Computed values

Within DFT-PBEsol, a (010)-oriented surface of Ag6ZnGa5 (space group C2/m) (8.7 Å film) is found to have a work function of 4.33 eV.
Within MVS, a (110)-oriented slab of Mg4Ag5Zn (about 9 Å thick, with In for the outermost Mg) is found to have a work function of 4.42 eV.
Within DFT-PBEsol, the (001) surface of CoCu8 (space group I4/mmm) (3.6 Å film) is found to have a work function of 4.79 eV.
A (110)-oriented surface of W2MoCo3 (space group Pmm2) (6.4 Å film) was studied in DFT (r2SCAN), where its work function equals 4.90 eV.
Within r²SCAN+D3(BJ), a (100)-oriented surface of CaYIr2Ga (space group Imm2) (10.1 Å film) is found to have a work function of 3.32 eV.
The (10-10) surface of Y3PtIn5 (space group P-62m) (6.4 Å film) was studied in r²SCAN+SOC, where its work function equals 3.74 eV.
Within DFT (r2SCAN), a (10-10)-oriented surface of SrPd2In (space group P63/mmc) (7.9 Å film) is found to have a work function of 3.21 eV.
A (001)-oriented surface of Pt8Sn (space group I4/mmm) (5.9 Å film) was studied in hybrid DFT (HSE06), where its work function equals 5.49 eV.
Within DFT (r2SCAN), a (100)-oriented surface of RhSn4 (space group P4/nbm) (12.6 Å film) is found to have a work function of 4.28 eV.
Within hybrid DFT (HSE06), the (100) surface of Pd8InAl2 (space group C2/m) (19.3 Å film) is found to have a work function of 4.44 eV.
Within DFT-PBEsol, a (0001)-oriented slab of Pt2AuSn4 (about 9 Å thick (on the ordered crystal's own axes), with Ge for the outermost Sn) is found to have a work function of 4.55 eV.
Within r²SCAN+SOC, a (11-20)-oriented surface of TaW3N4 (space group P-6m2) (4.3 Å film) is found to have a work function of 4.16 eV.
A (0001)-oriented surface of Pd3Te2 (space group R32) (7.9 Å film) was studied in DFT-PBEsol, where its work function equals 5.09 eV.
The (111) surface of Pt (space group Fm-3m) (9.0 Å film) was studied in DFT-PBEsol, where its work function equals 5.81 eV. Experiment gives it a work function of 5.7 eV (fcc, (111) face).
Within DFT (r2SCAN), a (110)-oriented surface of La2InGa (space group Fm-3m) (8.1 Å film) is found to have a work function of 3.38 eV.
A (100)-oriented surface of orthorhombic lanthanum titanium trioxide (space group Pnma) (8.4 Å film) was studied in DFT-PBEsol (remark: doubtful: this method may have relaxed the cell to another structure than the given one), where its work function equals 2.73 eV.